Computed values

tetragonal Mn₆PtNiN₂ (space group P4/mmm) | DFT-r2SCAN | density of states within about 0.2 eV of the Fermi level: 1.196 states/eV per atom
fluorite CeO₂ | DFT-PBEsol | hole mass (harmonic mean over directions): 1.348 m_e | shear modulus (Hill average): 80.76 GPa | Young's modulus (Hill average): 212.6 GPa | elastic constant C11: 358.1 GPa | elastic constant C12: 110.5 GPa [lab value: shear modulus 82.7 GPa (cubic fluorite, ceramic, ultrasonic shear sound speed and XRD density), Young's modulus 249 GPa (fluorite, polycrystal, 298 K), C11 403 GPa (Brillouin scattering), C12 105 GPa (Brillouin scattering)]
cubic Sc₃SnN (space group Pm-3m) | DFT-PBE | lowest optical phonon at the zone centre (negative if imaginary): 148.6 cm⁻¹
rhombohedral Nb₃MoO₆ (space group R3), +1% biaxial strain in the (0001) plane | DFT-r2SCAN | volume: 11.4 Å³ per atom
MnZn3 (space group P63/mmc) | DFT-PBE | calculated band gap: 0.00 eV
HfC (space group P63mc) | DFT-PBEsol | density: 11.14 g/cm³ | mean distance to the nearest neighbour: 2.174 Å | lattice constant a: 3.769 Å | lattice constant c: 9.233 Å | mean distance from the Hf site to its 4 nearest neighbours: 2.201 Å [lab value: HfC (cubic, Fm-3m): density 12.7 g/cm³]
cubic SnV₃Ge₄ (space group P-43m) | DFT-PBEsol | density of states within about 0.2 eV of the Fermi level: 1.074 states/eV per atom | spin polarisation near the Fermi level: 84.12 % | largest spin moment on one atom: 0.929 μB
NiMn (space group P4/mmm) | LAK | net moment: 0.05 μB per atom